First-principles data

Experimentally, BaTe (Fm-3m) at ambient pressure has a volume of 42.62 Å³/atom (diffraction). rock-salt BaTe in Fm-3m (at a pressure of 1 GPa) was studied in SCAN, where its volume equals 42.6 Å³ per atom.